Simulation summary

formula  symmetry  case  functional  result  observed
CdK<sub>2</sub>P<sub>2</sub>Rb<sub>2</sub>(11-20) surface  R-3m  14.5 Å film  DFT-HSE06  electron affinity 2.03 eV  -
CGa<sub>6</sub>Ti<sub>10</sub>  P-31m  Ge at the Ga position, 1 in 18  PET-OMAD-S (machine-learned potential)  substitution energy -0.80 eV  -
NbW  P4/nmm  (001) surface, 12.9 Å film  DFT-PBEsol  density of states within about 0.2 eV of the Fermi level 1.159 states/eV per atom  -
Li2O  Pnma  -  DFT-HSE06  volume 7.5 Å³/atom  Li2O (Fm-3m): volume 8.23 Å³/atom (diffraction)
Ga2Te5  C2/m  sheet, 1 layer  r2SCAN+D3(BJ)  computed band gap 1.14 eV  Ga2Te5 (I4/m): smallest direct gap 1.36 eV (film, optical absorption corrected for scattering)
BiLuO<sub>4</sub>(010) surface  P2/c  10.8 Å film  DFT-r2SCAN  mean distance to the nearest neighbour 2.068 Å; distance between the film's outermost nuclei 10.45 Å; shortest distance between two atoms 2.002 Å  -
chalcopyrite CuGaS<sub>2</sub>  I-42d  Ti at the Ga position, 25% Ti  PBEsol+DMFT  largest lasting moment of a d shell in the paramagnet 0.978 μB; largest instantaneous moment of a d shell 1.571 μB  -
CFeGaLa<sub>2</sub>  P4/mmm  -  r2SCAN+rVV10  volume 21.5 Å³/atom  -